PBE0 gives substitutional manganese on the scandium site (site 3 of 3) in AlN5Sc3Y in Cm, no. 8 (1/9 substitution) a calculated energy separation between the highest filled and lowest empty states of 1.966 eV, a net spin magnetization integrated over the cell of 4 μ_B and a maximum spin magnetic moment on a single atom of 3.507 μ_B.

PBEsol gives a neutral missing germanium atom (next to 5 Ge, 3 Hf and 2 Ta) in Ge6HfTa2 in C222, no. 21 (supercell of 36 atoms) a DOS within ~0.4 eV of EF of 0.334 states/eV per atom.

PBE0 predicts that CdInO4Sc in R3m, no. 160 has a calculated direct band gap of 3.554 eV.

PBE gives Al2GaInO6 in R3, no. 146 a calculated width of the largest electronic gap close to EF of 3.156 eV and a calculated energy separation between the highest filled and lowest empty states of 3.156 eV.

Experimentally, the (110) surface of GaAs (F-43m) has an electron affinity of 4.07 eV (single crystal, (110) face, photoelectric threshold minus gap). PBE+D3(BJ) gives the (110) surface of zinc-blende GaAs in F-43m (18.3 Å film) an E_vac − E_CBM of 4.24 eV.

r²SCAN gives substitutional hafnium on the titanium site (site 1 of 2) in BaO6SrTi2 in Pmm2, no. 25 (1/8 substitution) an a-axis lattice constant of 3.963 Å, a lattice parameter b of 5.652 Å, a lattice parameter c of 5.667 Å, an average of the 6 shortest interatomic distances from the doping site of 2.056 Å and a relative change in volume per atom of 1.841 %.

SevenNet-0+D3(BJ) (machine-learned potential) gives neutral antisite indium on the arsenic sublattice (site 2 of 5) in AlAs5Ga2In2 in Cm, no. 8 (supercell size: 30 atoms, reference: pure elements) a formation enthalpy of 1.37 eV.

In experiments on NNb (phase not stated), the work function is 3.92 eV. PBE predicts that NNb(110) in I41md, no. 109 (4.1 Å thick) has a workfunction of 2.42 eV.

PET-OMat-S (machine-learned potential) gives Ga2Te5 in I4/m, no. 87 a volume per atom of 34.0 Å3/atom.

revPBE+SOC gives α-GeTe(11-20) (8.3 Å thick) a VBM depth below vacuum of 4.43 eV.

PW91 gives the (010) surface of monoclinic Cu2GeS3 in Cc (11.1 Å film) an E_vac − E_CBM of 4.56 eV.

rev-vdW-DF2 predicts that substitutional niobium on the vanadium site in HfTe4V in P2/m, no. 10 (1/4 substitution) has a DOS within ~0.4 eV of EF of 0.577 states/eV per atom, a spin polarisation near the Fermi level of 39.74 %, a net spin magnetization integrated over the cell of 4.83 μ_B and a maximum spin magnetic moment on a single atom of 1.526 μ_B.

WC gives the (110) surface of AuIn in P4/mmm (7.8 Å film) (remark: doubtful: it includes the strain energy of another functional's geometry) a specific surface energy of 0.45 J/m².

PBEsol gives WMoGeSi3 in Amm2 an a-axis lattice constant of 4.556 Å, a lattice parameter b of 4.562 Å and a lattice parameter c of 7.911 Å.

PBEsol gives B2 MgAg in Pm-3m a DOS within ~0.2 eV of EF of 0.280 states/eV per atom and an average electron speed at the Fermi level of 12.72 10⁵ m/s.

PBEsol predicts that a neutral missing aluminum atom (site 2 of 2) in Al2Ga in C2/c, no. 15 (supercell of 36 atoms) has a DOS within ~0.4 eV of EF of 0.402 states/eV per atom.

PBE predicts that the (110) surface of delta-TiH2 in Fm-3m (14.1 Å film) has a DOS within ~0.2 eV of EF of 0.558 states/eV per atom.

HSE06 gives a neutral missing chlorine atom (next to 3 K and 3 Na) in Cl3K2Na in P-3m1, no. 164 (biaxial ε∥ = -1.2% in (0001) ({111} in cubic indices), 24 atoms/cell) a calculated width of the largest electronic gap close to EF of 4.701 eV, a calculated energy separation between the highest filled and lowest empty states of 0.473 eV, a net spin magnetization integrated over the cell of 1 μ_B and a maximum spin magnetic moment on a single atom of 0.011 μ_B.

r²SCAN predicts that a neutral missing zirconium atom in HfN4TiZr2 in P4/mmm, no. 123 (supercell of 32 atoms) has a DOS within ~0.4 eV of EF of 0.360 states/eV per atom.

PBEsol gives Al3As2Ga3N3P in P31m, no. 157 a DOS within ~0.4 eV of EF of 0.118 states/eV per atom.

PBE+D3(BJ) predicts that a neutral missing indium atom in ordered In0.5Ga0.5Se in P-6m2, no. 187 (supercell of 32 atoms) has an average outward displacement of the defect's nearest neighbors of -0.776 Å and a maximum change in position of a host atom of 1.340 Å.

In the lab, PtSn4 (orthorhombic PtSn4, Ccce) shows a work function of 4.7 eV (film, (010) face, photoemission secondary electron cut-off). rev-vdW-DF2 predicts that the (001) surface of PtSn4 in Ccce (9.6 Å film) has a workfunction of 4.55 eV.

LDA gives As4In5N(11-20) in R3m, no. 160 (6.3 Å thick) an E_vac − E_CBM of 4.61 eV.

SevenNet-0 (machine-learned potential) predicts that Ge2LaNbO8 in I-4m2, no. 119 has a volume per atom of 13.1 Å3/atom.

GFN1-xTB (tight binding) predicts that C10GeSi8Sn in Pm, no. 6 (remark: doubtful) has a me* of 0.63 m0.

PBEsol gives InNaS2(11-20) in R-3m, no. 166 (3.8 Å thick) a specific surface energy of 0.34 J/m².

PBE predicts that HgMg2Te4Zn in R3m, no. 160 has a lowest zone-center optical phonon frequency (negative if imaginary) of 20.97 cm⁻¹.

PBEsol gives In substituting for Cr in NbMo2CrN4 in P-6m2 (1 in 4) an energy of substitution of 3.57 eV.

MS2 gives substitutional selenium on the arsenic site in As2CCa2Y2 in P-6m2, no. 187 (25% Se-doped) (remark: doubtful) a DOS within ~0.4 eV of EF of 0.290 states/eV per atom.

SCAN predicts that substitutional arsenic on the sulfur site (site 1 of 6) in Mo3S6Se2Ta in Pm, no. 6 (16.7% As-doped) has a DOS within ~0.4 eV of EF of 0.335 states/eV per atom.

r²SCAN gives a slab cut parallel to the (110) plane of NiW (≈9 Å thick, W → Pt substitution at the outermost W sites) a DOS within ~0.2 eV of EF of 0.937 states/eV per atom.

PBE gives chalcopyrite As2SiZn(110) (5.9 Å thick) a VBM depth below vacuum of 5.17 eV.